{"compound": "rhombohedral Ga4AlBN6", "space_group": "R3, rhombohedral", "method": "DFT-PBEsol", "hole mass (harmonic mean over directions) [m_e]": 0.667, "shear modulus (Hill average) [GPa]": 125.6, "Young's modulus (Hill average) [GPa]": 313.9, "elastic constant C11 [GPa]": 391.6, "elastic constant C12 [GPa]": 138.4}
{"compound": "orthorhombic Cu2ZnGeS4", "space_group": "Pmn2_1, orthorhombic", "system": "at a pressure of 12 GPa", "method": "hybrid DFT (HSE06)", "onset of strong absorption (10 per μm) [eV]": 3.920, "reflectance at 589 nm [%]": 20.02, "refractive index at 589 nm": 2.619, "extinction coefficient at 589 nm": 0.000, "refractive index at 193 nm": 2.596, "extinction coefficient at 193 nm": 1.469, "measured": "Cu2ZnGeS4 (I-4) at ambient pressure: refractive index = 2.65 (at 886 nm, variable-angle spectroscopic ellipsometry)"}
{"compound": "Mg2Ga2Te2Se3", "space_group": "P-3m1", "method": "PBEsol+D3(BJ)", "calculated band gap [eV]": 0.00}
{"compound": "PtCoSn", "space_group": "C2/m", "method": "DFT (r2SCAN)", "net magnetic moment [μB per atom]": 0.48}